Computed values

| Formula | Symmetry | Functional | Volume [Å³/atom] | measured |
|---|---|---|---|---|
| Ra4CaMn2MoO12 | R3m | r²SCAN+U | 15.0 | - |
| LaUCd2Sb2O2 | P4mm | DFT (r2SCAN) | 22.5 | - |
| BaCu6Si2 | P4/mmm | DFT (r2SCAN) | 16.6 | - |
| Li2TaVS4 | P-6m2 | DFT (r2SCAN) | 15.3 | - |
| SnHBr3 | P21/c | r²SCAN+rVV10 | 28.8 | - |
| YAgZn17 | R3m | DFT (r2SCAN) | 15.4 | - |
| PbMnF4 | C2/c | r²SCAN+U | 14.6 | - |
| Ti4MnCo3 | P4/mmm | DFT (r2SCAN) | 13.2 | - |
| CdMnH2F8 | C2/m | r²SCAN+U+rVV10 | 11.7 | - |
| Cs2NdNpO6 | Fm-3m | DFT (r2SCAN) | 17.6 | - |
| YAuSnS3 | Pnma | DFT (r2SCAN) | 24.5 | - |
| MgPTe3 | R-3 | r²SCAN+rVV10 | 30.0 | - |
| V3MnFe | C2/m | DFT (r2SCAN) | 12.2 | - |
| Y4Rh4Ga | C2/m | DFT (r2SCAN) | 20.6 | - |
| Nb2Te3Se | P-6m2 | r²SCAN+rVV10 | 26.4 | - |
| C17H14CuN5S | P-1 | r²SCAN+rVV10 | 10.3 | - |
| TaPt5Cu2 | I4/mmm | DFT (r2SCAN) | 14.5 | - |
| Na2Li2TcO4 | C2/m | DFT (r2SCAN) | 11.2 | - |
| Co2Ir3 | R-3m | DFT (r2SCAN) | 13.1 | - |
| Li2ZnCl4 | Pnma | DFT (r2SCAN) | 20.4 | volume = 20.68 Å³/atom (diffraction) |
| Sc2Ni3RhSi4 | P-4m2 | DFT (r2SCAN) | 14.0 | - |
| Rb2ZnGe2O6 | C2221 | DFT (r2SCAN) | 16.2 | - |
| Y2Si | C2/m | DFT (r2SCAN) | 25.8 | - |
| PdAgAl2 | P4/mmm | DFT (r2SCAN) | 15.0 | - |
| Sr2Au3Zn5 | Ibam | DFT (r2SCAN) | 20.9 | - |
| Li2HgPuCl8 | P2/m | r²SCAN+rVV10 | 24.2 | - |
| SrAg3F12 | R-3c | DFT (r2SCAN) | 13.6 | - |
| HfI2Cl2 | P2/c | r²SCAN+rVV10 | 34.4 | - |
| TeSe2 | C2 | r²SCAN+rVV10 | 28.8 | - |
| Y3AgAl3Ge2 | P-62m | DFT (r2SCAN) | 20.4 | - |
| GeH4 | P212121 | r²SCAN+rVV10 | 12.8 | - |
| La2Ga2Sn | P4/mbm | DFT (r2SCAN) | 26.4 | - |